Calculated properties

| Formula | Space group | Case | Theory | Calculated band-gap energy [eV] | expt. |
|---|---|---|---|---|---|
| Y<sub>4</sub>AgHg<sub>2</sub>In | No. 166 | (11-20) facet, d<sub>slab</sub> = 5.2 Å | r2SCAN+rVV10 | 0.00 | - |
| MgTa<sub>2</sub>O<sub>6</sub> (magnesium ditantalate) | No. 136 | (001) facet, d<sub>slab</sub> = 13.9 Å | HSE06@PBE | 4.73 | bulk MgTa2O6 (P42/mnm): band gap = 4.28 eV (absorption edge in optical transmission) |
| HfGeO4 | Cmmm | - | PBE0@PBE | 4.30 | - |
| ZrSi2-type hafnium disilicide | - | (001) facet, d<sub>slab</sub> = 5.5 Å | DFT (PBEsol) | 0.00 | bulk HfSi2 (Cmcm): band gap = 0 eV (metallic, no gap) |
| BaSrZrTiO<sub>6</sub> | No. 216 | - | B3LYP | 4.28 | - |
| BiSbSeTe<sub>2</sub> | No. 160 | sheet, 1L | PBE+D3(BJ) | 0.75 | - |
| Al2SeS | Pmn21 | (100) surface, 9.4 Å film | PBE0@PBE | 2.43 | - |
| Ga<sub>3</sub>SeS<sub>2</sub> | No. 12 | sheet, 2 ML | r2SCAN+rVV10 | 2.31 | - |
| Sn (elemental tin) | - | (100) film, ~12 Å thick, outermost Sn replaced by Sb | DFT (PBEsol) | 0.00 | - |
| InN (indium mononitride) | - | (10-10) facet, d<sub>slab</sub> = 6.1 Å | hybrid DFT (HSE06) | 1.34 | bulk InN (wurtzite, P63mc): band gap = 0.7 eV (298 K, approximate) |
| α-stannous sulfide | No. 62 | (110) facet, d<sub>slab</sub> = 7.6 Å | HSEsol | 1.58 | bulk SnS (orthorhombic (GeS-type, Pnma)): band gap = 1.16 eV (single crystal, 20 K, x-polarised optical absorption) |
| HfTiO<sub>4</sub> (hafnium titanate) | No. 11 | (010) facet, d<sub>slab</sub> = 7.3 Å | WC | 3.38 | HfTiO4 (orthorhombic, Pbcn): optical gap = 3.42 eV (film, as deposited, indirect allowed transition, XPS Hf:Ti 0.48:0.52, optical absorption) |
| rock-salt RbCl | Fm-3m | (001) surface, 19.6 Å film | PBE0@PBE | 6.84 | bulk RbCl (Fm-3m): band gap = 8.29 eV |
| Hf<sub>2</sub>S (dihafnium sulfide) | No. 194 | (10-10) facet, d<sub>slab</sub> = 5.8 Å | DFT (PBE) | 0.00 | - |
| NiSnSb2 | R3m | (11-20) surface, 4.2 Å film | DFT (PBE) | 0.00 | - |
| Ti<sub>3</sub>TaSi<sub>4</sub> | No. 47 | - | DFT (PBEsol) | 0.00 | - |
| LiAgTe | No. 216 | - | DFT (PBE) | 0.80 | - |
| Ta<sub>2</sub>O<sub>5</sub> (tantalum(V) oxide) | No. 65 | (110) facet, d<sub>slab</sub> = 11.0 Å | PBE0@PBE | 4.87 | bulk Ta2O5 (Amm2): band gap = 4.0 eV (powder, diffuse reflectance) |
| NaCl-type hafnium(IV) carbide | - | (001) facet, d<sub>slab</sub> = 6.9 Å | DFT (LDA) | 0.00 | - |
| α-HgI2 | P42/nmc | sheet, 1 layer | HSE06@PBE | 2.86 | bulk HgI2 (P42/nmc): band gap = 2.13 eV |
| Na2ClBr | R-3m | (11-20) surface, 8.0 Å film | HSE06@PBE | 5.23 | - |
| BiSbSe<sub>3</sub> | - | sheet | HSE06@PBE | 1.05 | - |
| AgAlCl<sub>4</sub> (silver tetrachloroaluminate) | No. 12 | sheet, 1L | HSE06@PBE | 4.78 | - |
| YAlO<sub>3</sub> (yttrium monoaluminate) | No. 167 | - | DFT (PBE) | 5.05 | - |
| α-disodium disulfide | - | (10-10) facet, d<sub>slab</sub> = 4.4 Å | hybrid DFT (HSE06) | 2.29 | - |
| GeSnSTe | No. 160 | - | HSE06@PBE | 0.68 | - |
| Sc<sub>3</sub>YIn<sub>2</sub>Al<sub>3</sub>N<sub>9</sub> | No. 157 | - | DFT (PBEsol) | 1.53 | - |
| InAlN<sub>2</sub> | No. 31 | (100) facet, d<sub>slab</sub> = 8.2 Å | DFT (PBEsol) | 1.14 | Al0.5In0.5N (alloy, wurtzite, P63mc): optical gap = 2.56 eV (film, sputtered on sapphire, degenerate n-type 10^20-10^21 cm-3, Burstein-Moss shifted) |
| Nb<sub>3</sub>N<sub>5</sub> | No. 63 | (001) facet, d<sub>slab</sub> = 10.3 Å | DFT (PBE) | 0.91 | - |
| 4H-germanium | - | (0001) facet, 6.7-Å-thick slab passivated with hydrogen | DFT (LDA) | 0.93 | - |
| TiSnO<sub>4</sub> | No. 119 | (100) facet, d<sub>slab</sub> = 3.8 Å | HSE03 | 4.32 | - |
| Pd<sub>2</sub>As<sub>3</sub>P | No. 1 | - | hybrid DFT (HSE06) | 0.92 | - |